First-principles data

Cu₂ZnSnS₄ (copper zinc tin sulfide) in #82 by DFT-PBEsol => E_form -0.49 eV per atom [lab value: formation enthalpy = -467.6 kJ/mol]